Simulation summary

PBE predicts that IrCuAl$_2$ [P4/mmm] ((100) in-plane biaxial strain of -1%) (remark: without LO-TO splitting) has a top zone-centre optical mode of 385 cm⁻¹.
GFN1-xTB (tight binding) predicts that GeSi3C3Sn [P3m1] has an average volume per atom of 14.3 Å³/atom.
optB88-vdW predicts that TiSSe [P-6m2] (on the lattice of MoSSe) has an electronic density of states near the Fermi level (within about 0.2 eV) of 0.344 states/eV per atom.
PBEsol gives rhombohedral NdOF [R-3m] (-4.5% biaxial strain in the (0001) plane) a lattice parameter along the a axis of 3.735 Å, a lattice constant c of 20.43 Å, a density of 7.236 g cm⁻³, a mean nearest-neighbor separation of 2.319 Å, a min. O–1NN distance of 2.262 Å and a d$_{max}$ from O to its first coordination shell of 2.386 Å. Measurements on unstrained NdOF (R-3m) find a = 3.95, c = 19.628 Å (diffraction). Measurements on unstrained NdOF (phase not stated) find a density of 6.69 g/cm³.
vdW-DF gives rock-salt ZrN [Fm-3m] (+4.5% biaxial strain in the (110) plane) a lowest zone-centre optic mode frequency (negative when imaginary) of 346.4 cm⁻¹.
PBE predicts that HfSn$_3$O$_8$ [C2/m] has a m$_e$* of 0.27 mₑ.
PBE gives Hg$_3$Zn$_5$S$_8$ [P3m1] a formation enthalpy of -0.51 eV per atom.
MACE-MPA-0 (machine-learned potential) predicts that In2GaAlO6 [R3] has a C44 of 73.60 GPa, a Hill-averaged Poisson ratio of 0.307, a longitudinal wave velocity of the polycrystalline aggregate of 6.752 km s⁻¹, a shear sound speed (polycrystalline) of 3.560 km s⁻¹ and a θ$_D$ from the mean sound velocity of 530.0 K.
PBE+D3(BJ) predicts that 1T-TiSe$_2$ [P-3m1] has an electronic density of states near the Fermi level (within about 0.2 eV) of 0.314 states/eV per atom, a mean Fermi speed of 4.187 10⁵ m/s, an orientationally averaged unscreened plasma frequency of 2.789 eV, an intraband plasma energy for polarisation parallel to the basal plane of 3.078 eV, an orientation-averaged ρλ product of 30.66 10⁻¹⁶ Ω m² and a ρ$_{0λ}$ within the basal plane of 25.28 10⁻¹⁶ Ω m². Experimentally, it has a plasma energy of 0.992 eV (single crystal, in the basal plane, 300 K, Drude-Lorentz fit to infrared reflectance).
PBEsol predicts that Au$_2$SnPSb [Amm2] has a formation enthalpy of 0.08 eV per atom.
PBEsol+D3(BJ) gives AlN [F-43m] (uniaxial strain ∥ [111]: +1.5%) a strain-induced change in total energy of 2.968 meV/atom and a uniaxial tensile stress (negative in compression) of 6.137 GPa.
PET-OMat-S (machine-learned potential) gives In$_2$GaAs$_3$ [I-4m2] (remark: without LO-TO splitting) a top zone-centre optical mode of 229 cm⁻¹.
HSE06 predicts that double perovskite Ba2MnMoO6 [Fm-3m] has a net spin moment of 0.50 Bohr magnetons per atom.
PBEsol predicts that Ga$_5$P$_2$AsSb$_2$ [Cm] (uniaxial strain ∥ [001]: -4.5%, transverse dimensions constant) has a mean nearest-neighbor separation of 2.390 Å, a min. Ga–1NN distance of 2.311 Å and a d$_{max}$ from Ga to its first coordination shell of 2.609 Å.
LDA gives MgCdSe$_2$ [P3m1] (remark: doubtful) an average high-frequency dielectric constant of 6.044 and a polarization-averaged long-wavelength refractive index of 2.458.
HSE06@PBE gives Ge2SeTe [Pmn21] (+2.25% shear strain between [001] and [010]) a computed minimum vertical band gap of 0.967 eV.
PET-OMat-S (machine-learned potential) predicts that Ge2Sn [P-3m1] has an average volume per atom of 28.1 Å³/atom.
PBEsol gives AgInSn [Imm2] a lattice parameter along the a axis of 3.050 Å, a cell length b of 4.068 Å, a lattice constant c of 10.86 Å, a density of 8.410 g cm⁻³ and a mean nearest-neighbor separation of 3.025 Å.
PBE predicts that Ag$_2$Sn$_3$ [P-3m1] (uniaxial strain ∥ [11-20]: -3%) (remark: doubtful) has a strain-induced change in total energy of 2.221 meV/atom.
revPBE gives HfC [P6$_3$mc] ((0001) in-plane biaxial strain of -1.5%) a strain-induced change in total energy of 3.538 meV/atom and a mean in-plane stress (negative in compression) of -2.422 GPa.
r²SCAN+D3(BJ) gives AsI3 [R-3] (+2% uniaxial strain along [1-100], other dimensions held) a strain-induced change in total energy of 0.982 meV/atom and a uniaxial tensile stress (negative in compression) of 0.407 GPa.
WC predicts that GeSb$_2$STe$_3$ [Imm2] has a computed band-gap energy of 0.00 eV.
LDA predicts that Sr$_2$ScBiO$_6$ [P4/mmm] (remark: doubtful: it includes the strain energy of another functional's geometry) has a formation enthalpy of -2.79 eV per atom.
GFN1-xTB (tight binding) gives Ge5Si3 [R3m] an average volume per atom of 23.5 Å³/atom.
PBE gives Nb2CoCuSn2 [P3m1] (+3% uniaxial strain along [1-100]) an average volume per atom of 17.5 Å³/atom.
SevenNet-l3i5 (machine-learned potential) predicts that SnGe [P6$_3$mc] has a formation enthalpy of 0.01 eV per atom.
PBE predicts that a sheet of ZrSSe (isotropic in-plane strain of +2%) has a hole effective mass m$_h$* harmonically averaged over directions of 0.209 mₑ, a strain-induced change in total energy of 8.435 meV/atom and a mean normal membrane stress (tension positive) of 1.601 N/m.
HSE03 predicts that TiVO$_4$ [Pmc2$_1$] ((001) in-plane biaxial strain of +2%) has a largest atomic spin magnetic moment of 1.062 μ_B.
PBE+D3 gives K3Cd2Cl7 [I4/mmm] (-2.25% biaxial strain in the (100) plane) a computed band-gap energy of 2.49 eV.
PBE0@PBE predicts that HfZrC$_2$O$_8$ [I-4m2] (1.5 GPa) has a computed band-gap energy of 7.27 eV.
PBEsol predicts that MnVAs$_2$ [P-3m1] has an average volume per atom of 15.0 Å³/atom.
HSE06@PBE predicts that GeSi$_3$ [R3m] (+1.5% biaxial strain in (0001), no Poisson relaxation) has a computed minimum vertical band gap of 1.446 eV.